Computed values

At the WC level, a rocksalt LaTe(110) slab (13.6 Å thin film) (remark: doubtful) shows an average DOS within approximately ±0.2 eV of the Fermi level of 0.732 states/eV per atom.
At the revTPSS level, a neutral interstitial hydrogen atom (Hᵢ) in MnB₂ (space group P6/mmm, no. 191) (supercell of 24 atoms) shows an average DOS within approximately ±0.4 eV of the Fermi level of 0.272 states/eV per atom, a spin polarisation near the Fermi level of 4.91 %, a total spin magnetic moment of the cell of 0.131 μB and a highest spin magnetic moment among all atomic sites of 2.281 μB.
At the r2SCAN+D3(BJ) level, a substitutional vanadium impurity at the tungsten site in WMoS₃Se (space group P3m1, no. 156) (substituted fraction x = 1/4) shows an a-axis lattice constant of 3.206 Å, a unit cell dimension c of 12.35 Å, an average bond length at the dopant site (6 nearest neighbors) of 2.362 Å and a ΔV_atom/V_atom of -1.091 %.
According to DFT (PBE), the neutral boron vacancy (V_B) in AlB2-type ZrB₂ (space group P6/mmm, no. 191) (24-site supercell, μ_B at the B-rich limit) has an E_form of 3.78 eV.
When Cu (Fm-3m) is measured, the plasma energy is 9.3 eV (optical constants). At the WC level, fcc Cu shows an average DOS within approximately ±0.4 eV of the Fermi level of 0.328 states/eV per atom, a ħω_p (directional average) of 8.997 eV and a direction-averaged ρλ of 6.775 10⁻¹⁶ Ω m².
According to WC, a (11-20) film of Na₂HCl (~7 Å slab cut parallel to {110} of the cubic parent structure, with I occupying the outermost Cl sites) has a theoretical E_g^dir of 3.485 eV.
At the PBEsol+D3(BJ) level, the neutral oxygen vacancy (V_O) (next to 4 La) in pyrochlore La₂Sn₂O₇ (supercell of 44 atoms) (remark: doubtful) shows a total spin magnetic moment of the cell of 0.330 μB and a highest spin magnetic moment among all atomic sites of 0.104 μB.
In experiments on Fe3Ge (P63/mmc), the volume is 12.21 Å³/atom (diffraction). According to DFT (PBEsol), Fe₃Ge (space group Pm-3m, no. 221) has a volume per atom of 11.6 Å³/atom.
At the SevenNet-l3i5 (machine-learned potential) level, Cd2Zn3Te5 (space group I-4m2) shows a C44 of 23.01 GPa.
According to DFT (PBEsol), a NaCl-type GdN(001) slab (9.8 Å thin film) has an average DOS within approximately ±0.2 eV of the Fermi level of 0.023 states/eV per atom, a spin polarisation near the Fermi level of 55.13 % and a highest spin magnetic moment among all atomic sites of 6.805 μB.
At the DFT (PBEsol) level, the (111) surface of fluorite-type SrCl2 (space group Fm-3m) (16.0 Å film) shows an electron affinity χ of 1.98 eV.
At the LAK level, SrCuP (space group P6₃/mmc, no. 194) shows an average DOS within approximately ±0.4 eV of the Fermi level of 0.087 states/eV per atom.
At the DFT (PBE) level, Na₂BrF (space group P4/mmm, no. 123) shows a volume per atom of 21.5 Å³/atom.
According to DFT (r2SCAN), Cs3P2Br7Cl2 (space group Cm) (remark: doubtful) has an electron effective mass m* of 0.46 m_e.
At the LAK level, PbSiGe₂ (space group I-42d, no. 122) shows a formation enthalpy of 0.18 eV/atom.
According to DFT-LDA, a sheet of MoSeTe (space group P-3m1, no. 164) (2-layer-thick film) has an IP of 4.32 eV.
At the PW91 level, the neutral sulfur vacancy (V_S) in MnS (space group R-3m, no. 166) (28-site supercell, μ_Mn at the Mn-rich limit) (remark: doubtful: it includes the strain energy of another functional's geometry) shows an E_form of 1.67 eV.
At the DFT (PBE) level, Zn₆SSe₅ (space group Cm, no. 8) shows a formation enthalpy of -0.72 eV/atom.
At the HSE06@PBE level, ordered CdS₀.₅Se₀.₅ (space group Pmn2₁, no. 31) shows a theoretical bandgap energy of 1.75 eV.
At the DFT (PBE) level, a PdF₄(100) slab (space group I4₁md, no. 109) (6.6 Å thin film) shows an electron affinity χ of 8.59 eV.
According to rev-vdW-DF2, a sheet of GeSb₂Se₂Te₂ (space group R3m, no. 160) (1 monolayer) (remark: doubtful) has an electron affinity χ of 5.22 eV.
At the DFT (PBEsol) level, a neutral interstitial oxygen atom (Oᵢ) in Rb₂MoAgCl₆ (space group Fm-3m, no. 225) (supercell of 30 atoms) (remark: doubtful: the moment doesn't fit the electron count, so bands are partly filled on this k-mesh) shows a total spin magnetic moment of the cell of 10.63 μB and a highest spin magnetic moment among all atomic sites of 2.349 μB.
At the DFT (PBEsol) level, a neutral Ge vacancy (site 2 of 3) in SnGe3Si2N8 (space group Pm) (28-atom cell) shows a mean outward NN displacement Δr around the defect of 0.160 Å and a maximum change in position of a host atom of 0.415 Å.
As measured, PbTe (Fm-3m) has a longitudinal speed of sound of 2900 m/s (NaCl type), a transverse speed of sound of 1600 m/s (NaCl type) and a Debye temperature of 130 K (calorimetric). At the MACE-MPA-0 (machine-learned potential) level, rocksalt PbTe (space group Fm-3m, no. 225) shows a longitudinal sound velocity v_l (polycrystalline) of 2.891 km s⁻¹, a shear sound speed (polycrystalline) of 1.610 km s⁻¹ and a Debye temperature from elastic constants of 162.6 K.
At the MACE-MPA-0 (machine-learned potential) level, the neutral oxygen vacancy (V_O) (site 2 of 4) in RhIr₃O₈ (space group P2/m, no. 10) (24-atom supercell, referenced to the pure elements) shows an E_form of 3.56 eV.
According to MEAM (force field), CoNi₃ (space group I4/mmm, no. 139) has a volume per atom of 11.0 Å³/atom.
At the DFT (PBE) level, a Bi₂OSe₂(100) slab (space group P4/nmm, no. 129) (6.1 Å thin film) shows an electron affinity χ of 4.77 eV.
As measured, TaC (phase not stated) has a mean surface energy of 1.29 J/m² (1373 K). At the DFT (PBE) level, a WC-type TaC(11-20) slab (space group P-6m2, no. 187) (9.1 Å thin film) (remark: doubtful: it includes the strain energy of another functional's geometry) shows a surface energy of 2.57 J m⁻².
At the DFT (PBE) level, a Pd₂HgCoO₄(100) slab (space group C2/m, no. 12) (5.9 Å thin film) shows a work function of 3.69 eV.
According to DFT (r2SCAN), the (110) surface of BaZnF4 (space group Cmc21) (4.0 Å film) has a theoretical E_g^dir of 5.693 eV.
At the DFT (PBEsol) level, a substitutional antimony impurity at the sulfur site (Sb_S) (site 2 of 2) in Na₂AgIn₃S₆ (space group C2/m, no. 12) (substituted fraction x = 1/18) shows an a-axis lattice constant of 6.610 Å, a cell length b of 11.43 Å, a unit cell dimension c of 6.902 Å, an average bond length at the dopant site (6 nearest neighbors) of 2.886 Å and a ΔV_atom/V_atom of 2.540 %.
At the HSE06@PBE level, the (11-20) surface of In2AlP2As (space group P3m1) (8.3 Å film) shows an IP of 5.72 eV.